* HfSe$_2$ (Pca2$_1$): DFT (PBEsol) formation energy -1.18 eV per atom
* SrNbF6 (Fm-3m): r2SCAN meta-GGA volume 21.2 Å³ per atom
* Pt$_{10}$TiTa (C2/m): PBEsol+DMFT largest lasting moment of a d shell in the paramagnet 0.061 μB, largest instantaneous moment of a d shell 1.543 μB, mass enhancement of the quasiparticles 1.010
* ScInS2 (P63/mmc), +1% biaxial strain in the (10-10) plane, other dimensions held: DD-r²SCANH+SOC calculated band gap 1.15 eV
* low cristobalite (SiO$_2$): BEEF-vdW bulk modulus 19 GPa [experiment: bulk modulus 16.4 GPa (Hill average of Brillouin-scattering elastic constants)]
* Ga$_3$SbAs$_4$ (P3m1): MACE-MPA-0 (machine-learned potential) lowest optical phonon at the zone centre (negative if imaginary) 12.78 cm⁻¹
* BeCaSrP$_2$ (Cmc2$_1$): PET-MAD-S 1.6 (machine-learned potential) (remark: without LO-TO splitting) highest zone-center phonon frequency 450 cm⁻¹
* Al$_2$In$_3$B$_3$P$_8$ (P222), ε$_{biax}$ = +2% in the (010) plane: MS2 volume 18.8 Å³ per atom
* MgP$_2$O$_6$ (P$\bar{3}$1m), in the unit cell of MgAs$_2$O$_6$: HSE06 hybrid DFT calculated smallest direct gap 5.962 eV, shear modulus (Hill average) 81.26 GPa, Young's modulus (Hill average) 189.6 GPa, elastic constant C11 322.6 GPa, elastic constant C12 72.17 GPa, elastic constant C13 -2.41 GPa
* In$_7$P$_2$AsSb$_4$ (R3m): PET-MAD-S 1.6 (machine-learned potential) bulk modulus 49 GPa
* Sn$_3$ZnMg$_2$O$_6$ (Cm): PBEsol+D3 (remark: doubtful: it includes the strain energy of another functional's geometry) formation energy -1.69 eV per atom
* Na$_3$BrI$_2$ (Cc): MACE-MPA-0 (machine-learned potential) formation energy -1.45 eV per atom
* In$_2$AgNi$_2$Cu$_3$ (R3m): r2SCAN meta-GGA volume 14.2 Å³ per atom
* Sn$_3$As$_4$ (P$\bar{4}$3m), at 3 GPa: r2SCAN meta-GGA lowest optical phonon at the zone centre (negative if imaginary) 58.24 cm⁻¹
* AlScY$_2$N$_4$ (Pmmm): EV93 (remark: doubtful) mean electron effective mass 0.27 electron masses
* Cu$_2$Fe$_3$ (R$\bar{3}$m): HSE06 hybrid DFT (remark: not the ground state) calculated band gap 0.00 eV
* ZnRuY$_2$C (P4/mmm): r²SCAN+rVV10+SOC density of states within about 0.2 eV of the Fermi level 0.268 states/eV per atom
* Cu$_3$Al$_2$ (R$\bar{3}$m): PET-OMat-S (machine-learned potential) volume 13.4 Å³ per atom
* ordered Ta$_{1.5}$Nb$_{0.5}$Ru (C2/m): DFT-LDA (remark: doubtful: it includes the strain energy of another functional's geometry) formation energy -0.22 eV per atom
* Ni$_4$Nb$_2$TaHfSi$_8$ (I4mm), antiferromagnetic order between adjacent (101) planes: HSEsol (remark: doubtful: it includes the strain energy of another functional's geometry) energy relative to the ferromagnetic start 57.97 meV per Ni atom
* WZr$_2$Si$_2$ (P4/mbm): LAK (remark: doubtful: it includes the strain energy of another functional's geometry) formation energy -0.73 eV per atom
* ordered Cd$_{0.5}$Hg$_{0.5}$S (R3m), +1.5% biaxial strain in (10$\bar{1}$0), no Poisson relaxation: ωB97X calculated smallest direct gap 5.339 eV
* Al$_5$CuIrTi (P3m1), ε$_{biax}$ = +1% in the (0001) plane: r2SCAN meta-GGA density of states within about 0.2 eV of the Fermi level 0.427 states/eV per atom, energy relative to the unstrained cell 2.220 meV/atom, mean in-plane stress, positive in tension 2.014 GPa
* TaNb$_5$C$_3$N$_3$ (P3m1): r2SCAN meta-GGA density of states within about 0.4 eV of the Fermi level 0.490 states/eV per atom